DFT results

HSE06 run on Na2CaBiH [P4/mmm] finished: energy of formation = -0.57 eV per atom
r2SCAN run on hexagonal KLi2AlF6 [P6322, No. 182] finished: energy of formation = -3.46 eV per atom
r2SCAN+rVV10 run on tetragonal copper iron selenide [P-42m, No. 111] finished: energy of formation = -0.36 eV per atom
r2SCAN+rVV10 run on tetragonal Mg(HF2)2 [P4/nbm, No. 125] finished: energy of formation = -2.55 eV per atom
r2SCAN+rVV10 run on Cu3MoCl6 [P31m] finished: energy of formation = -0.81 eV per atom
r2SCAN+D4 run on SbBO3 [Pc] finished: energy of formation = -1.95 eV per atom
PBEsol run on Li8Bi2O7 [Cm] finished: energy of formation = -1.68 eV per atom
r2SCAN run on monoclinic Eu2BrClF2 [P21/m, No. 11] finished: energy of formation = -3.34 eV per atom
r2SCAN run on LiBiCr2O6 [R3] finished: energy of formation = -1.87 eV per atom
r2SCAN run on tetragonal BaSrTc2O6 [P4/mmm, No. 123] finished: energy of formation = -2.42 eV per atom
r2SCAN+rVV10 run on 1144-type KCaFe4As4 finished: energy of formation = -0.46 eV per atom
r2SCAN run on Ti3Fe5Si2 [P4/mbm] finished: energy of formation = -0.26 eV per atom
r2SCAN run on monoclinic Ga5Al4As5Te6 [C2, No. 5] finished: energy of formation = -0.48 eV per atom
r2SCAN+rVV10 run on Ba2(OH)4·3H2O [Pm] finished: energy of formation = -1.53 eV per atom
r2SCAN+rVV10 run on trigonal Mg2MnPCl3 [P3m1, No. 156] finished: energy of formation = -1.62 eV per atom
r2SCAN run on perovskite RbMnF3 [Pm-3m] finished: energy of formation = -3.00 eV per atom
PBE run on rhombohedral Nb3V3Sn2 [R32, No. 155] finished: energy of formation = -0.09 eV per atom
r2SCAN run on tetragonal ScCoAl5 [I4/mmm, No. 139] finished: energy of formation = -0.41 eV per atom
HSE06 run on tetragonal La6Mn4P4O7 [P-4m2, No. 115] finished: energy of formation = -2.45 eV per atom
HSE06 run on trigonal CoAsO4 [P3121, No. 152] finished: energy of formation = -1.23 eV per atom
HSEsol run on trigonal SrMgP2Se6 [P-31c, No. 163] finished: energy of formation = -0.86 eV per atom
r2SCAN run on rhombohedral Ca2EuSbO6 [R3, No. 146] finished: energy of formation = -2.72 eV per atom
r2SCAN+U run on infinite-layer CaFeO2 [P4/mmm, No. 123] finished: energy of formation = -2.34 eV per atom
r2SCAN+rVV10 run on monoclinic MgMoO3(SeO3) [P21, No. 4] finished: energy of formation = -1.91 eV per atom
rev-vdW-DF2 run on matlockite-type barium fluoroiodide [P4/nmm, No. 129] finished: energy of formation = -3.02 eV per atom
r2SCAN run on Cr3BC [Cmcm], no spin finished: energy of formation = -0.10 eV per atom
r2SCAN+rVV10 run on Sr2EuBiO3 [C2] finished: energy of formation = -2.18 eV per atom
r2SCAN+U run on triclinic Co4O(PO4)2Cl [P-1, No. 2] finished: energy of formation = -1.83 eV per atom
rev-vdW-DF2 run on tetragonal Tl3SI [P4/nmm, No. 129] finished: energy of formation = -0.33 eV per atom
r2SCAN+U+rVV10 run on trigonal LiMnRuCl6 [P312, No. 149] finished: energy of formation = -1.30 eV per atom
PBE run on cubic sodium perrhenate [F-43m, No. 216] finished: energy of formation = -1.87 eV per atom [measured: NaReO4 (I41/a): formation enthalpy -1057 kJ/mol, or -1.826 eV/atom (evaluated thermochemical data)]
r2SCAN+U+rVV10 run on α-CoI2 [P-3m1] finished: energy of formation = -0.28 eV per atom [measured: formation enthalpy -88.7 kJ/mol, or -0.306 eV/atom (298 K)]